{"compound": "FeSi-type MnSi", "method": "r2SCAN", "volume [Å³ per atom]": 12, "observed": "volume 11.84 Å³/atom (diffraction)"}
{"compound": "Ta3AlC", "space_group": "Cmcm, no. 63", "method": "r2SCAN+rVV10", "volume [Å³ per atom]": 15}
{"compound": "VSbO5", "space_group": "C2/c, no. 15", "method": "r2SCAN+U", "volume [Å³ per atom]": 14}
{"compound": "KNaSe", "space_group": "Pnma, no. 62", "method": "vdW-DF-cx", "volume [Å³ per atom]": 28, "observed": "volume 28.00 Å³/atom (diffraction)"}
{"compound": "double perovskite Ba2LuNbO6", "method": "r2SCAN", "volume [Å³ per atom]": 15}
{"compound": "Fe6CoSi", "space_group": "R-3m, no. 166", "method": "r2SCAN", "volume [Å³ per atom]": 11}
{"compound": "Bi2SiO5", "space_group": "Cmc21, no. 36", "system": "no spin", "method": "r2SCAN", "volume [Å³ per atom]": 14}
{"compound": "AuCu3-type PuPd3", "space_group": "Pm-3m, no. 221", "method": "r2SCAN", "volume [Å³ per atom]": 18, "observed": "volume 17.17 Å³/atom (diffraction)"}
{"compound": "TaSe4", "space_group": "P4/mcc, no. 124", "method": "r2SCAN+rVV10", "volume [Å³ per atom]": 22}
{"compound": "CaAl2Si6O16", "space_group": "P1, no. 1", "method": "r2SCAN", "volume [Å³ per atom]": 14}
{"compound": "YAg", "space_group": "Pm-3m", "method": "r2SCAN", "volume [Å³ per atom]": 24, "observed": "volume 23.52 Å³/atom (diffraction)"}
{"compound": "SrAs2O6", "space_group": "P-31m", "method": "PBEsol", "volume [Å³ per atom]": 12}